Computed values

Task: estimate the DFT-LDA result for niobium diselenide (No. 166).
Answer: V/N 21 Å^3/atom
In the lab, NbSe2 (P-6m2) shows a volume of 21.56 Å³/atom (diffraction).

Task: estimate the vdW-DF result for lutetium stannate (No. 12).
Answer: V/N 17 Å^3/atom

Q: What does AM05 give for BaBeSbH (No. 156)?
A: The V/N is 21 Å^3/atom.

Task: estimate the r2SCAN meta-GGA result for Zr₃O₄ (No. 139).
Answer: V/N 12 Å^3/atom